Calculated properties

optB88-vdW predicts that Sc2AsS (R-3m) (remark: doubtful: it includes the strain energy of another functional's geometry) has an energy of formation of -1.80 eV/atom. r²SCAN-L gives ZrNi2Ge2 (zirconium nickel germanide) (I4/mmm) (remark: doubtful: it includes the strain energy of another functional's geometry) an energy of formation of -0.52 eV/atom. OFR2 gives Pt3PdCoNiSi3Ge3 (Pm) (1 + 1 superlattice) (remark: doubtful: it includes the strain energy of another functional's geometry) an energy of formation of -0.36 eV/atom. DFT-PBEsol gives ordered InSe0.5S0.5 (P2/m) (superlattice with 1/1 periodicity) (remark: doubtful: it relaxed to a cell whose proportions differ from the given one's by over 8%) an energy of formation of -0.49 eV/atom. rVV10 gives HfNbSeSTe2 (P3m1) (1 + 1 superlattice) an energy of formation of -0.84 eV/atom. DFT-HSE06 gives Pd2CuNiIn4Bi2 (P3m1) (superlattice with 2/2 periodicity) (remark: doubtful: it includes the strain energy of another functional's geometry) an energy of formation of -0.24 eV/atom. rSCAN predicts that NiPt2Zn intermetallic (P4/mmm) (remark: doubtful: it includes the strain energy of another functional's geometry) has an energy of formation of -0.34 eV/atom. DFT (LDA) gives PtZnO2 (platinum zinc oxide) (R-3m) (remark: doubtful: it includes the strain energy of another functional's geometry) an energy of formation of -1.19 eV/atom. DFT-HSE06 gives Hf4Os2Al3In3 intermetallic (P-6m2) (superlattice with 1/1 periodicity) an energy of formation of -0.33 eV/atom. DFT-r2SCAN gives Mo2NiPt intermetallic (P2/m) (superlattice with 2/2 periodicity) an energy of formation of -0.14 eV/atom. PET-OMat-S (machine-learned potential) predicts that LiSmTeSe (R3m) (superlattice with 1/1 periodicity) has an energy of formation of -1.49 eV/atom. RPA@r²SCAN predicts that Sr2BiBr (strontium bismuth bromide) (R-3m) has an energy of formation of -1.60 eV/atom. DFT-r2SCAN predicts that LiPd4In (F-43m) has an energy of formation of -0.30 eV/atom. RPA@r²SCAN gives RuSi2 (ruthenium silicide) (P4/mmm) an energy of formation of -0.35 eV/atom. Experiment gives RuSi2 (phase not stated) a formation enthalpy of -16 kcal/mol (298 K). RPA@r²SCAN predicts that cubic calcium zirconate has an energy of formation of -3.38 eV/atom. In experiments on CaZrO3 (Pnma), the formation enthalpy is -1767 kJ/mol (298 K, Kubaschewski's thermochemical tables). DFT-r2SCAN predicts that Ta2Al3 intermetallic (C2/m) has an energy of formation of -0.27 eV/atom. When Ta2Al3 (phase not stated) is measured, the formation enthalpy is -94.6 kJ/mol, or -0.196 eV/atom (298 K, Knudsen effusion mass spectrometry). MACE-MPA-0 (machine-learned potential) gives YLu intermetallic (P-3m1) (superlattice with 2/2 periodicity) an energy of formation of 0.01 eV/atom. DFT-r2SCAN gives KScO2 (potassium scandium oxide) (P63/mmc) an energy of formation of -3.06 eV/atom. DFT-r2SCAN gives MgCdZnHgSe4 (Pm) (superlattice with 2/2 periodicity) an energy of formation of -0.81 eV/atom. DFT-r2SCAN predicts that TiTaRuNi3 intermetallic (R3m) has an energy of formation of -0.26 eV/atom. DFT-PBEsol gives Co2NiPtCu6 intermetallic (Pm) an energy of formation of 0.04 eV/atom. MS-B86bl predicts that TaSi (Pnma) has an energy of formation of -0.34 eV/atom. SevenNet-0 (machine-learned potential) predicts that Fe3CuBi4Te4 (iron copper bismuth telluride) (Pm) (remark: not the ground state; doubtful: it relaxed to a cell whose proportions differ from the given one's by over 8%) has an energy of formation of 0.16 eV/atom. DFT-PBEsol gives TaNb5 intermetallic (P-3m1) an energy of formation of 0.00 eV/atom.